First-principles data

r²SCAN gives Al2 As1 Ca1 Ir2 O6 Sb1 Sr3 in Pc, no. 7 a cell volume per atom of 15.5 A^3/atom. r2SCAN+U gives Bi3Fe2GaO9 in Cc a cell volume per atom of 12.4 A^3/atom. r²SCAN predicts that Co4 Cu1 In1 Se8 in F$\bar{4}$3m, no. 216 has a ρ of 6.52 g cm⁻³, a decomposition energy ΔE$_d$ (compound minus competing phases) of 29 meV per atom and a cohesive energy (E$_{coh}$) of 3.63 eV per atom. When WC (P-6m2) is measured, the volume is 10.32 Å³/atom (diffraction). GGA-PBEsol predicts that hexagonal WC has a cell volume per atom of 10.3 A^3/atom. isotropic Eliashberg theory in r2SCAN gives La7Te8 in Fm-3m an isotropic Eliashberg T$_c$ (r2SCAN) of 0.0 K. r2SCAN+U gives CaCu3V4O12 in R-3 a modulus of elasticity in shear of 119 GPa and an E of 305 GPa. r2SCAN+rVV10 predicts that Ba1 Pt2 Ra7 Te2 in P3m1, no. 156 has a cell volume per atom of 51.8 A^3/atom. r2SCAN+rVV10 predicts that HgB2S2 in P-3m1 has an E$_f$ of -0.35 eV per atom. r2SCAN+rVV10 predicts that ordered Ge$_{1.5}$Si$_{0.5}$Te$_3$ in R$\bar{3}$, no. 148 has a κ$_{lat}$ along the a axis at 300 K from the phonon Boltzmann equation in r2SCAN of 1.02 W/m-K, a phonon thermal conductivity along b at 300 K from r²SCAN Boltzmann transport calculations of 1.02 W/m-K, a c-axis lattice thermal conductivity at 300 K from the Boltzmann transport equation with r2SCAN of 0.54 W/m-K, a phonon mean free path at which the normalized cumulative κ$_L$ reaches 0.5 (BTE with r2SCAN, T = 300 K) of 68.6 nm, a κ$_L$ (avg., isotopically pure, 300 K, r2SCAN-BTE) of 0.86 W/m-K and a 4-phonon to total scattering rate ratio for heat-carrying modes (phonon BTE, r2SCAN, 300 K) of 7.0 %. r²SCAN gives Br2 K4 O1 in I4/mmm, no. 139 a r2SCAN high-frequency relative permittivity of 2.56. Measurements on VO2 (monoclinic) find a band gap of 0.7 eV (semiconducting phase below 68 C). r²SCAN predicts that paramontroseite VO$_2$ has a theoretical band gap of 0.00 eV. r²SCAN gives Fe1 O6 Os1 Pb2 (001) in Imma, no. 74 a surface formation energy of 0.85 J/m^2. r²SCAN gives Hf1 O4 Pt1 in P2/m, no. 10 an E$_f$ of -2.10 eV per atom. HSE gives Al1 As1 Si8 in R3m, no. 160 a minimum direct CB1–CB2 splitting near the CBM (HSE06, up to 5 eV) of 0.13 eV. r²SCAN predicts that K1 O3 Sb1 Sr1 in P2$_1$3, no. 198 has a cell volume per atom of 21.0 A^3/atom. r²SCAN gives Cu3 Ga2 Y1 in P6/mmm, no. 191 an avg. imaginary dielectric constant from band-to-band transitions (800–2500 nm) of 30.7, a mean absorption cross section per unit volume of a small sphere in water at wavelengths from 700 to 1350 nm of 6.5 μm² per μm³ and a mean absorption cross section per unit volume of a small sphere in water at wavelengths from 400 to 700 nm of 20.4 μm² per μm³.